scandium(III) oxide (Sc2O3) (space group R-3c), nitrogen incorporated on the oxygen sublattice, 1 out of 24 by PBE (remark: doubtful) -> max. atomic spin moment ms 0.611 Bohr magnetons
AlZn (space group R-3m), (11-20) surface plane, 4.3 Å slab by PBE+D3 -> electron work function 4.48 eV
AlB2N3 (space group Cm), (010) surface plane, 6.6 Å slab by HSE06@PBE -> EA 2.48 eV
Sb4Se3Te3 (space group Pm), atomically thin sheet, 2 monolayers by PBE+D3(BJ) (remark: doubtful) -> ionisation energy 4.52 eV
FeCoNi (space group P3m1), under +1.5% of biaxial strain in the (0001) plane by PBE -> unit-cell parameter a 2.536 Å, unit-cell parameter c 6.132 Å
LuS (space group P63/mmc), (10-10) surface, 9.4 Å film by PBEsol -> γ_surf 1.01 J m-2
antimony(III) selenide (Sb2Se3), atomically thin sheet by PBEsol -> EA 4.94 eV
SnTaS2Se2 (space group Pm), atomically thin sheet, layer number N = 1 by r2SCAN+rVV10 (remark: doubtful: it includes the strain energy of another functional's geometry) -> E_f -0.69 eV per atom
AlGa2N3 (space group P3m1) by PBEsol -> theoretical bandgap 2.30 eV; vs expt.: AlGa2N3 (alloy, P63mc): band gap 4.09 eV (film, photoluminescence peak)
Bi2Sb4Te9, atomically thin sheet by PBE (remark: doubtful: it includes the strain energy of another functional's geometry) -> E_f -0.15 eV per atom
SnNaP (space group P63mc), aluminum incorporated on the tin sublattice, 1 out of 8 by r2SCAN -> theoretical width of the largest electronic gap close to EF 0.382 eV, theoretical electronic gap between occupied and empty levels 0.000 eV; vs expt.: undoped SnNaP (P63mc): optical gap 0.95 eV (from a Tauc plot for an indirect gap, at an unstated temperature, by diffuse reflectance)
HfZrO4 (space group C2/m), (100) surface, 11.8 Å film by PBEsol (remark: doubtful: the cell's symmetry or starting geometry may have kept it from a lower structure) -> theoretical bandgap 3.49 eV
MoWSi4 (space group C2/m) by PBEsol -> volume per atom 13.3 Å^3/atom
LiMgAs (space group F-43m), (110) surface, 4.4 Å film by HSE06@PBE -> ionisation energy 4.94 eV
NbSnS2 (space group P63/mmc) by r2SCAN -> unit-cell parameter a 3.342 Å, unit-cell parameter c 17.47 Å; vs expt.: a = 3.324, c = 17.37 Å (hexagonal, Sn-intercalated NbS2)
NbSe2, neutral Se vacancy in a sheet, under +2.4% of biaxial strain in its plane, 36-atom cell by GFN1-xTB (tight binding) -> density of electronic states g(E) within roughly 0.4 eV on either side of the Fermi level 1.035 states/eV per atom
GeAsSe (space group Pnna), atomically thin sheet, 3 monolayers by r2SCAN -> ionisation energy 5.85 eV
IrAuIn4 (space group R-3m), (11-20) surface, 4.6 Å film by PBE -> electron work function 4.07 eV
ullmannite nickel antimonide sulfide, (001) surface plane, 8.8 Å slab by r2SCAN -> electron work function 4.65 eV
WCoCuAl (space group P4mm), (110) surface, 7.9 Å film by PBEsol -> mean nearest-neighbour distance 2.441 Å, vertical distance between the film's topmost and bottommost nuclei 6.420 Å, minimum distance between any two atoms 2.360 Å
zinc-blende gallium mononitride, (110) surface plane, 15.9 Å slab by optB86b-vdW -> EA 4.40 eV; vs expt.: GaN (P63mc): electron affinity 4.1 eV
Au2Ge (space group I41/amd) by PBEsol -> volume per atom 19.1 Å^3/atom
FeB-type hafnium monosilicide, (100) surface plane, 6.8 Å slab by LDA -> electron work function 2.78 eV
Ge2PBr (space group Pmn21), sheet, 2 layers by rSCAN -> EA 4.38 eV